Calculations on Co<sub>2</sub>Ga<sub>2</sub>Se<sub>5</sub> [P-3m1] (under 3 GPa pressure) with optB88-vdW yield a volume per atom of 20.4 Å^3/atom.
With PET-OMAD-S (machine-learned potential), we obtain for Pb<sub>4</sub>Mg<sub>2</sub>Se<sub>5</sub>Te [P-3m1] (-1.2% biaxial strain parallel to (11-20)) a volume per atom of 26.2 Å^3/atom.
Calculations on C15 ScNi<sub>2</sub> (-2% [001] uniaxial strain) with PET-OMAD-S (machine-learned potential) yield a volume per atom of 13.1 Å^3/atom. When unstrained ScNi2 (Fd-3m) is measured, the volume is 13.84 Å³/atom (diffraction).
Calculations on ScZr<sub>5</sub> [Cm] (under 1 GPa pressure) with HSE06 yield a volume per atom of 23.3 Å^3/atom.
Calculations on ZnIn<sub>2</sub>SnN<sub>4</sub> [Pm] with r²SCAN yield a volume per atom of 14.6 Å^3/atom.
Calculations on Ti<sub>2</sub>Rh [I4/mmm] with SevenNet-0 (machine-learned potential) yield a volume per atom of 15.5 Å^3/atom.
Calculations on Sr2Ca2Sn3GeN4 [Pm] with HISS yield a volume per atom of 18.9 Å^3/atom.
With vdW-DF3-opt2, we obtain for RhGa2 [P4/mmm] a volume per atom of 17.1 Å^3/atom.